Within r2SCAN meta-GGA, CaLa2Ni2 [P4/mbm] (remark: elastically unstable) is found to have a density of 5.78 g/cm³. Within r2SCAN meta-GGA, Ba₃Nb₂O₉Sr [No. 194] is found to have a volume of 16.6 Å³/atom. Experimentally, it has a volume of 16.33 Å³/atom (diffraction). Within r2SCAN meta-GGA, Ag₂BiZn [No. 123] is found to have a mean Bader charge (Ag) of -0.19 e, a mean Bader charge (Zn) of 0.31 e and a mean Bader charge (Bi) of 0.07 e. Within r²SCAN+U, F₆FeRh [No. 163] is found to have a volume of 11.9 Å³/atom. Within r2SCAN meta-GGA, Cu₃La₂ [No. 64] is found to have a colour CIELAB (L*) of 83, a colour CIELAB (a*) of -1, a colour CIELAB (b*) of 10 and a colour CIELAB (C*) of 10. BiLuO₃ [No. 148] was studied in r2SCAN meta-GGA, where its energy above hull equals 69 meV/atom, its cohesive energy equals 5.53 eV/atom, its density equals 9.64 g/cm³ and its formation energy with spin-orbit coupling equals -2.407 eV/atom. Tl2AgBrCl3 [Amm2] was studied in r²SCAN+rVV10, where its distance to the next valence band of its spin equals 0.27 eV. Ca2Rh3CuSn4 [P-4m2] was studied in r2SCAN meta-GGA, where its interband ε2 (0.5 eV) equals 95, its interband ε2 (0.75 eV) equals 52, its interband ε2 (1 eV) equals 31, its interband ε2 (1.25 eV) equals 23, its interband ε2 (1.5 eV) equals 14 and its interband ε2 (2 eV) equals 9.0. Ag₃Ba₃Ga₈ [No. 71] was studied in r2SCAN meta-GGA, where its mean interband ε2 from 800 to 2500 nm equals 31. CuGa₈Sc₂ [No. 123] was studied in r2SCAN meta-GGA (remark: metallic, and in good metals electrons carry most of the heat), where its bulk over shear modulus equals 2.31, its longitudinal sound speed equals 4.57 km/s, its transverse sound speed equals 2.40 km/s, its mean sound speed equals 2.68 km/s, its Debye temperature equals 312 K and its minimum lattice thermal conductivity equals 0.80 W/(m K). Within r2SCAN meta-GGA, Ca2Cu7Al12 [P-3] is found to have a colour CIELAB (L*) of 85, a colour CIELAB (a*) of -1, a colour CIELAB (b*) of 0.00 and a colour CIELAB (C*) of 1. Within r2SCAN meta-GGA, Co₂InLa₅ [No. 71] is found to have a mean Bader charge (La) of 0.88 e, a mean Bader charge (Co) of -1.50 e and a mean Bader charge (In) of -1.41 e.